* ZrPtS2Se2, sheet: r2SCAN reciprocal of the direction-averaged inverse hole effective mass 0.718 m_0
* As2Se3, 2D slab, +1.2% uniaxial strain along the shortest lattice vector: PBEsol E_vac − E_CBM 4.56 eV
* PbCl2, sheet, +3% biaxial strain in its plane: PET-OMat-S (machine-learned potential) (remark: without LO-TO splitting) top zone-centre optical mode 159 cm⁻¹
* SbTe3Tl3 (R3m, no. 160): WC atomic volume 33.6 A^3/atom
* epsilon-NTi2 (P42/mnm, no. 136), -3% [100] uniaxial strain: LDA mean density of states in a window of roughly ±0.2 eV centred on E_F 0.474 states/eV per atom, strain energy 7.231 meV per atom, applied uniaxial stress (σ > 0 for tension) -6.480 GPa
* α-GaN: r2SCAN atomic volume 11.7 A^3/atom; vs experiment: volume 11.52 Å³/atom (diffraction)
* beta-Ga2O3, +2% [010] uniaxial strain: PET-OMat-S+D3(BJ) (machine-learned potential) atomic volume 10.9 A^3/atom; vs experiment: unstrained Ga2O3 (C2/m): volume 10.44 Å³/atom (273 K, diffraction)
* ZrS2 (P42/nmc): HSE06@PBE calculated direct band gap 1.983 eV
* AlCu2O4Sc (C2/m, no. 12): PBEsol a 11.47 Å, lattice constant b 3.025 Å, c lattice constant 5.285 Å, density 4.821 g/cc, average nearest-neighbour interatomic distance 1.882 Å, conventional unit-cell parameter β 98.68 degrees
* AlGaInP3 (P3m1, no. 156), P3m1-type order, 0% pairs of dissimilar atoms: PBE a 3.997 Å, c lattice constant 19.63 Å, density 3.722 g/cc, average nearest-neighbour interatomic distance 2.417 Å
* NbO8Sc2Ta (I-4, no. 82): PBEsol reciprocal of the direction-averaged inverse hole effective mass 1.629 m_0
* ordered GeSe0.5Te0.5, 2D slab, -1% in-plane uniaxial strain perpendicular to the shortest lattice vector: rev-vdW-DF2 (remark: doubtful) conduction-band effective mass 0.16 m_0
* 15R-SZn, (0001) plane strained biaxially by -1%: PBE strain perpendicular to the (0001) plane 0.593 %
* 4H-CSi (P63mc, no. 186): HSE06 calculated VBM–CBM gap 3.31 eV; vs experiment: band gap 3.26 eV (4H, below 5 K)
* IrRu5 (R32, no. 155), -3% strain along [11-20], no Poisson relaxation: r2SCAN mean density of states in a window of roughly ±0.2 eV centred on E_F 0.787 states/eV per atom, strain energy 26.23 meV per atom, applied uniaxial stress (σ > 0 for tension) -21.00 GPa
* CaCl3Tl (Pm-3m, no. 221): r2SCAN (remark: without LO-TO splitting) top zone-centre optical mode 300 cm⁻¹
* In3Na5O4 (C2/m, no. 12): SevenNet-0 (machine-learned potential) ΔE_f -0.97 eV per atom
* rock-salt AsGa: PBEsol mean density of states in a window of roughly ±0.2 eV centred on E_F 0.547 states/eV per atom, average band velocity magnitude at E_F 9.498 10⁵ m/s
* MoRu2Ti (P4/mmm, no. 123): PET-MAD-S 1.6 (machine-learned potential) atomic volume 14.6 A^3/atom
* WAlN2 (P3m1): PET-OMAD-S (machine-learned potential) shear modulus (VRH average) 93.45 GPa, VRH Young's modulus 249.5 GPa, C11 357.7 GPa, C12 204.5 GPa, C13 139.7 GPa, C33 614.1 GPa
* MoNi (R-3m): MACE-MPA-0 (machine-learned potential) frequency of the lowest Γ-point optical mode (negative values denote imaginary frequencies) 48.35 cm⁻¹
* MgZnO2 (R-3m), +2.25% biaxial strain in the (0001) plane, other dimensions held: PBEsol conduction-band effective mass 0.24 m_0
* In2O (Pn-3m): SevenNet-l3i5 (machine-learned potential) frequency of the lowest Γ-point optical mode (negative values denote imaginary frequencies) -101.4 cm⁻¹
* Mo2S3Se5W2 (P3m1, no. 156), (0001) plane strained biaxially by -1.5%: GFN1-xTB (tight binding) (remark: doubtful) reciprocal of the direction-averaged inverse hole effective mass 1.218 m_0